## TcN in Pm-3m, at 6 GPa
PBEsol results
DOS within ~0.2 eV of EF: 0.625 states/eV per atom

## SiO2 in C2/c, -0.8% uniaxial strain along [001]
non-SCC DFTB (tight binding) results
V/N: 14 Å³ per atom
measured: unstrained SiO2 (C2/c): volume 17.22 Å³/atom (diffraction)

## beta-SnSe
rev-vdW-DF2 results
largest Se–ligand distance in the first coordination shell: 3.024 Å

## In2Ga2As3Sb in R3m
SevenNet-l3i5 (machine-learned potential) results
GH: 19.89 GPa
Hill-averaged Young's modulus: 52.25 GPa
elastic stiffness c11: 72.93 GPa
elastic stiffness c12: 31.49 GPa
elastic stiffness c13: 31.49 GPa
elastic stiffness c33: 87.14 GPa

## PbSi3 in R3m
PBEsol results
calculated density: 4.983 g/cm3
avg. NN distance rNN: 2.426 Å
lattice parameter a: 4.077 Å
unit cell dimension c: 20.24 Å
average of the 4 shortest interatomic distances from the Pb site: 2.603 Å

## InGaSeTe in P-6m2, (0001) in-plane biaxial strain of +0.5%
PBE+D3(BJ) results
εzz (z normal to the (0001) plane): -0.321 %

## Zr4GeSb7 in Pm, +0.8% biaxial strain in the (001) plane
r2SCAN results
V/N: 24 Å³ per atom

## NbWSi in P-62m
PBEsol results
GH: 124.2 GPa
Hill-averaged Young's modulus: 319.0 GPa
elastic stiffness c11: 408.6 GPa
elastic stiffness c12: 171.8 GPa
elastic stiffness c13: 179.3 GPa
elastic stiffness c33: 344.7 GPa

## SrPbSn2O6 in I-42m, -1.5% uniaxial strain along [110]
PBE results
lattice parameter a: 5.722 Å
unit cell dimension c: 8.419 Å
calculated density: 7.571 g/cm3
avg. NN distance rNN: 2.184 Å
shortest bond length from Sn to its first coordination sphere: 2.059 Å
largest Sn–ligand distance in the first coordination shell: 2.107 Å

## Fe7Co in P2/m
r2SCAN results
DOS within ~0.2 eV of EF: 0.547 states/eV per atom
spin polarisation near the Fermi level: -53.93 %
maximum atom-resolved spin moment: 2.647 Bohr magnetons

## CrPCl, two-dimensional structure, εyy = +3%, other strain components zero, y in-plane and ⊥ shortest lattice vector
WC results
net spin moment: 0.7 μB per atom

## ordered In0.75Ga0.25N in Pm, +4.5% shear, axes [001] and [010]
HSE03 results
calculated band gap: 0.8 eV

## HfNiGeSi in Pmn2_1, (010) in-plane biaxial strain of +2.4%
PBEsol results
largest Ni–ligand distance in the first coordination shell: 2.446 Å
εzz (z normal to the (010) plane): -2.457 %

## Li6AsPO8 in P23
mBJ results
reciprocal of the direction-averaged inverse hole effective mass: 2.323 m0

## YSc2Al3N6 in C2/m
LDA results
remark: doubtful: it includes the strain energy of another functional's geometry
heat of formation: -1.7 eV/atom

## TiNb2TaC4 in P2/m
MACE-MPA-0 (machine-learned potential) results
V/N: 11 Å³ per atom